CdCuZnTe3 [Imm2], +1% strain along [010], no Poisson relaxation
functional: PBE
electronic density of states near the Fermi level (within about 0.2 eV): 0.510 states/eV per atom

CuSeO4 [Cmcm], +1.5% strain applied along the [100] axis
functional: SevenNet-0 (machine-learned potential)
E_strained − E_unstrained: 0.813 meV atom⁻¹
longitudinal stress in uniaxial tension (+) or compression (−): 1.356 GPa

Gd2Rh15Ga2C3 [R-3m]
functional: PBE+U
calculated k-mesh bandgap (can be wider than the actual bandgap, values under 0.1 eV given as 0): 0.00 eV

ordered Ba0.5Sr0.5TiO3 [Fm-3m], +1.2% (110) biaxial strain
functional: rigid-ion Morse (force field)
E_strained − E_unstrained: 3.812 meV atom⁻¹
average in-plane stress (tensile positive): 4.010 GPa

MnCoPdNi [Pmm2], +1.5% (001) biaxial strain
functional: PBEsol
maximum first-shell bond length around manganese: 2.741 Å
relative change in the (001) interplanar spacing: -0.982 %

LuTaO4 [P-4m2]
functional: MACE-MPA-0 (machine-learned potential)
volume: 11.2 Å^3/atom
experimental value: LuTaO4 (P2/c): volume 11.92 Å³/atom (diffraction)

InAl2P2As [P3m1]
functional: SevenNet-l3i5 (machine-learned potential)
remark: without LO-TO splitting
highest Γ-point phonon frequency: 392 1/cm

ordered Sn0.25Si0.75 [P-4m2], +1.5% strain applied along the [110] axis
functional: GFN1-xTB (tight binding)
volume: 24.2 Å^3/atom

GdP [Fm-3m]
functional: LDA (VWN)
electronic density of states near the Fermi level (within about 0.2 eV): 0.113 states/eV per atom
spin polarisation in the vicinity of the Fermi level: 32.82 %
largest atomic spin magnetic moment: 6.937 Bohr magnetons

Ag3Cu3Sn2 [Pmm2], +1% (001) biaxial strain
functional: PBE
electronic density of states near the Fermi level (within about 0.2 eV): 0.253 states/eV per atom

ordered In0.5Ga0.5Sb [P3m1], -2% (0001) biaxial strain
functional: PBEsol
volume: 30.6 Å^3/atom

Co2PtNi [P4/mmm]
functional: PBEsol
remark: without LO-TO splitting
highest Γ-point phonon frequency: 249 1/cm

ZrHf2NbN4 [Cmmm], +2.4% strain applied along the [010] axis
functional: MACE-MPA-0 (machine-learned potential)
E_strained − E_unstrained: 8.362 meV atom⁻¹
longitudinal stress in uniaxial tension (+) or compression (−): 9.271 GPa

Na3Cr2SbO6 [C2/m]
functional: PBE+U
volume: 12.3 Å^3/atom

ZrSn3C4 [P-43m], +1.5% uniaxial strain along [001], other dimensions held
functional: PBEsol
lowest zone-centre optic mode frequency (negative when imaginary): 125.3 1/cm
mean electronic dielectric constant ε_∞: 11.28

ZrSSe, sheet
functional: PBEsol
nearest-neighbor distance averaged over all atoms: 2.580 Å
out-of-plane distance between the outermost atoms: 3.219 Å
unit cell dimension a: 3.686 Å
unit cell dimension b: 6.379 Å
mean Zr-site bond distance (CN = 6): 2.613 Å